| Crystal | Space group | Case | Method | Remark | Result | experiment |
|---|---|---|---|---|---|---|
| NiWO$_{4}$ | P2/c, no. 13 | - | SOGGA | not the ground state | largest spin moment on one atom 1.536 μB | ordered moment 2.25 μB (single crystal, for Ni, single-crystal neutron diffraction) |
| FeCo$_{6}$Ni$_{2}$(010) surface | Immm, no. 71 | 11.0 Å thick film | PBEsol | - | work function 4.5 eV | - |